{"formula": "VMoSi3Ge", "sg": "Cm", "case": "+4.5% biaxial strain in the (100) plane, other dimensions held", "xc": "r2SCAN", "remark": "without LO-TO splitting", "top zone-centre optical mode [cm-1]": 377}
{"formula": "Li2ScTlS2Se2", "sg": "P1", "case": "-2.25% uniaxial strain along [010]", "xc": "GW (G0W0 from r²SCAN)", "calculated direct band gap [eV]": 3.326}
{"formula": "RbTlCuAuI4", "sg": "C2", "case": "-1% uniaxial strain along [100]", "xc": "r2SCAN", "lowest zone-centre optic mode frequency (negative when imaginary) [cm-1]": 19.81}
{"formula": "BaBiO2Br", "sg": "I4mm", "xc": "r2SCAN", "lowest zone-centre optic mode frequency (negative when imaginary) [cm-1]": 64.46, "relative permittivity εr (electronic contribution, averaged over directions)": 4.586, "directionally averaged long-wavelength refractive index": 2.142, "optical anisotropy Δn (ne − no)": -0.222}
{"formula": "Au2Al2SeS3", "sg": "Pm", "xc": "rVV10", "average volume per atom [Å³/atom]": 23.7}
{"formula": "ordered AlP0.8As0.2", "sg": "I-4", "xc": "PET-OMat-S (machine-learned potential)", "compression modulus [GPa]": 80}
{"formula": "BN", "sg": "Fmm2", "case": "+3% shear strain between [100] and [010]", "xc": "rVV10", "lowest zone-centre optic mode frequency (negative when imaginary) [cm-1]": 749.0}
{"formula": "orthorhombic GdScO3", "case": "-1% uniaxial strain along [001]", "xc": "rigid-ion Morse (force field)", "remark": "without LO-TO splitting", "top zone-centre optical mode [cm-1]": 736, "lab value": "unstrained GdScO3 (Pnma): highest zone-centre phonon 669 cm⁻¹ (single crystal, polarized Raman scattering at room temperature)"}